Computed values

Q: What does HSE06+D3(BJ)-ATM give for ordered W$_{0.5}$Mo$_{0.5}$Se$_{2}$ [Pmmn, No. 59] (uniaxial strain ∥ [010]: -1%)?
A: The computed minimum vertical band gap is 1.584 eV.
In experiments on unstrained W0.5Mo0.5Se2 (alloy, P63/mmc), the smallest direct gap is 1.6 eV (80 K, reflectance).

Q: What does rigid-ion Morse (force field) give for tetragonal GeO$_{2}$ (uniaxial strain ∥ [110]: +1.5%)?
A: The average volume per atom is 9.5 Å3/atom.
Experimentally, unstrained GeO2 (P42/mnm) has a volume of 9.22 Å³/atom (diffraction).

Q: What does PBEsol give for PtNa$_{2}$O$_{2}$ [Immm, No. 71] (remark: doubtful)?
A: The harmonic mean of the directional hole effective masses is 2.281 mₑ.

Q: What does PBE give for MgSnP2C2 [Pmm2]?
A: The DOS near E$_{F}$ (about ±0.2 eV) is 0.320 states/eV per atom.

Task: estimate the LDA result for a sheet of Ge2MnSe4.
Answer: heat of formation -0.24 eV atom⁻¹

Q: What does LDA give for zinc-blende Sn$_{0.5}$Ge$_{0.5}$?
A: The bulk modulus K is 56 GPa.

Q: What does PBE+D3(BJ) give for BiSb$_{3}$Se$_{6}$ [R3m, No. 160]?
A: The lattice parameter along the a axis is 4.054 Å, the c is 56.28 Å, the mass per unit volume is 6.516 g/cm^3 and the average nearest-neighbour interatomic distance is 2.850 Å.

Task: estimate the PBEsol result for SnAgAl$_{3}$ [Cm, No. 8] (at 5 GPa).
Answer: computed E$_{g}$ 0.00 eV

Q: What does PBEsol give for Co$_{3}$RuGeSi$_{3}$ [R3, No. 146] ((0001) in-plane biaxial strain of +0.75%)?
A: The average volume per atom is 11.7 Å3/atom.

Task: estimate the revPBE result for zinc-blende InP [F-43m] (+3.6% shear strain between [110] and [001]).
Answer: strain energy 4.421 meV/atom and shear stress 1.456 GPa

Task: estimate the PBE result for NiAgSnSb [Pmn21].
Answer: average volume per atom 20.0 Å3/atom

Task: estimate the PET-OMat-S (machine-learned potential) result for 6H-SiC [P63mc] (started as P63mc (form 2)).
Answer: energy per atom referenced to form 1 in space group P63mc 1.68 meV/atom

Q: What does MACE-MPA-0 (machine-learned potential) give for TaPb$_{2}$LaO$_{6}$ [R-3, No. 148] (R-3 ordering, 64% unlike pairs)?
A: The average volume per atom is 16.2 Å3/atom.

Task: estimate the PBEsol result for D022 VNi3 [I4/mmm].
Answer: DOS near E$_{F}$ (about ±0.2 eV) 0.659 states/eV per atom, average band velocity magnitude at E$_{F}$ 2.743 10⁵ m/s, orientationally averaged unscreened plasma frequency 3.873 eV, Drude plasma frequency for light polarized in the basal plane 3.910 eV, Drude plasma frequency for light polarized along c 3.796 eV and ⟨ρλ⟩ (orientational average) 11.63 10⁻¹⁶ Ω m²

Task: estimate the SevenNet-0 (machine-learned potential) result for monoclinic WO3 [P21/c] (+0.8% uniaxial strain along [001]).
Answer: strain energy 0.234 meV/atom and σ (uniaxial, tension positive) 0.860 GPa

Q: What does PET-OMat-S (machine-learned potential) give for Au$_{6}$K$_{4}$S$_{5}$ [P31m, No. 157]?
A: The bulk modulus K is 8 GPa.

Task: estimate the PBEsol result for MoP [I4$_{1}$md, No. 109] (constrained to the TaP lattice).
Answer: computed E$_{g}$ 0.00 eV
When unstrained MoP (P-6m2) is measured, the band gap is 0 eV (a metal, no gap).

Task: estimate the spline MEAM (force field) result for alpha-Ta (at 6 GPa).
Answer: average volume per atom 17.8 Å3/atom
In experiments on Ta (Im-3m) at ambient pressure, the volume is 18.06 Å³/atom (diffraction).

Task: estimate the MACE-MPA-0 (machine-learned potential) result for Gd$_{2}$O$_{3}$ [P-4m2, No. 115].
Answer: energy relative to the Ia-3 phase 218.7 meV/atom

Task: estimate the r2SCAN result for MnO$_{2}$ [P4$_{2}$nm, No. 102].
Answer: average volume per atom 9.2 Å3/atom
In the lab, MnO2 (P42/mnm) shows a volume of 9.26 Å³/atom (diffraction).

Task: estimate the GFN1-xTB (tight binding) result for Ga3Al3P5As [P3m1].
Answer: wavenumber of the lowest-lying optical phonon at the Brillouin zone centre (negative if imaginary) 41.93 cm^-1

Task: estimate the HSE06@PBE result for Zn$_{2}$MgSe$_{3}$ [P3m1, No. 156] (at 2 GPa).
Answer: computed minimum vertical band gap 2.525 eV

Q: What does PBEsol give for MnAgO$_{2}$ [Cmcm, No. 63] ((001) in-plane biaxial strain of +2%)?
A: The average volume per atom is 12.6 Å3/atom.

Task: estimate the PBEsol result for ordered Ta$_{1.5}$Nb$_{1.5}$CN$_{2}$ [P-3m1, No. 164].
Answer: lattice parameter along the a axis 3.114 Å, c 15.27 Å, mass per unit volume 11.67 g/cm^3 and average nearest-neighbour interatomic distance 2.180 Å